First-principles data

| compound | space group | system | experiment | functional | remark | result |
|---|---|---|---|---|---|---|
| MoOs2Al | Fm-3m | - | - | GGA-PBEsol | - | elastic tensor component C44 148.2 GPa; Poisson's ratio νH in the Hill approximation 0.323; vL (polycrystal) 5.624 km s⁻¹; polycrystalline shear wave velocity 2.876 km s⁻¹; Debye characteristic temperature from elastic data 395.8 K |
| HfW2MoN4 | P-3m1 | - | - | GGA-PBE | - | mean density of states in a window of roughly ±0.2 eV centred on EF 0.352 states/eV per atom |
| hexagonal AlP (aluminium phosphide) | P6_3mc | lattice fixed to that of AlAs | unstrained AlP (phase not stated): smallest direct gap 3.62 eV (77 K) | HSE06@PBE | - | calculated minimum direct energy gap 2.892 eV |
| TaNb3W4Mo4 | Cm | +3% uniaxial strain along [100], other dimensions held | - | GGA-PBE | - | mean nearest-neighbour distance 2.743 angstrom; shortest Ta–neighbor distance in the first coordination shell 2.810 angstrom; largest Ta–ligand distance in the first coordination shell 2.844 angstrom |
| tetragonal Hg2SSe | P-4m2 | lattice fixed to that of Cd2SSe | - | GGA-PBEsol | - | lowest zone-center optical phonon frequency (negative if imaginary) 12.49 cm^-1 |
| w-BN | P63mc | +1.5% biaxial strain in the (0001) plane | unstrained BN (hexagonal, AA' stacking, P63/mmc): highest zone-centre phonon 1367 cm⁻¹ (infrared spectroscopy) | GFN1-xTB (tight binding) | without LO-TO splitting | highest optical phonon frequency at Γ 1018 cm^-1 |
| SeTeV | - | freestanding sheet, +3% in-plane uniaxial strain perpendicular to the shortest lattice vector | - | GGA-PBE | - | calculated bandgap energy 0.0 eV |
| monoclinic Br3Ca2Cl | Pm | +2.4% uniaxial strain parallel to [001] | - | revTPSS | - | harmonic mean of the directional hole effective masses 1.679 m₀ |
| tetragonal BiInNi2 | P4mm | - | - | r²SCAN | - | mean density of states in a window of roughly ±0.2 eV centred on EF 0.422 states/eV per atom; average Fermi velocity 5.303 10⁵ m/s |
| tetragonal CsI6RbSn | P4/nmm | - | - | MACE-MPA-0 (machine-learned potential) | - | maximum phonon frequency at Γ (simulation cell) 148.4 cm^-1 |
| orthorhombic MoS3TeW | Imm2 | - | - | DFT-LDA | doubtful: it includes the strain energy of another functional's geometry | ΔHf -0.8 eV per atom |
| cubic perovskite CsF3Hg | - | - | - | GW (G₀W₀@PBE) | - | calculated minimum direct energy gap 4.306 eV |
| orthorhombic NTiZr | Pmn2_1 | - | - | GGA-PBEsol | - | mean atomic volume 14 Å^3/atom |
| tetragonal InN4ScY2 | I4/mmm | - | - | SevenNet-l3i5 (machine-learned potential) | - | bulk modulus B0 155 GPa |
| AsSSbTe2 | - | freestanding sheet | - | DFT-LDA | doubtful: the k-points may have missed a band edge, or a crossing of bands | electron affinity χ 5.1 eV |
| orthorhombic MgO4Zn3 | Pmm2 | +1.6% strain along [100], no Poisson relaxation | - | r²SCAN | - | effective mass of electrons 0.24 m₀ |
| Ba2HfZrP4 | P4mm | - | - | GGA-PBEsol | - | mean atomic volume 28 Å^3/atom |
| NiAs-type chromium antimonide | - | at p = 2.5 GPa | - | GGA-PBE | - | net spin moment 1.2 μB/atom |
| tetragonal FeNi4Pt3 | I4/mmm | - | - | PW91 | doubtful | spin polarisation in the vicinity of the Fermi level -55.91 % |
| monoclinic BNO4 | P2_1 | at p = 15 GPa | - | PBEsol+D3(BJ) | - | mean atomic volume 7 Å^3/atom |
| trigonal Ba2CaHf3O9 | P-3m1 | - | - | r²SCAN | - | calculated minimum direct energy gap 4.384 eV |
| tetragonal O6Pb2SnTi | P4mm | - | - | MACE-MPA-0 (machine-learned potential) | - | elastic tensor component C11 223.4 GPa; elastic tensor component C12 62.81 GPa; elastic tensor component C13 67.90 GPa; elastic tensor component C33 70.32 GPa; elastic tensor component C44 -41.67 GPa |
| rhombohedral HfN4Ti3 | R-3m | - | - | PET-OMAD-S (machine-learned potential) | - | mean atomic volume 10 Å^3/atom |
| rhombohedral ILuPTl | R3m | -1.2% equibiaxial strain in (0001) | - | PBE+D3(BJ) | - | unit-cell edge length a 3.994 angstrom; unit-cell parameter c 25.64 angstrom; D_calc 7.555 g cm⁻³; mean nearest-neighbour distance 2.845 angstrom; shortest Lu–neighbor distance in the first coordination shell 2.656 angstrom; largest Lu–ligand distance in the first coordination shell 2.656 angstrom |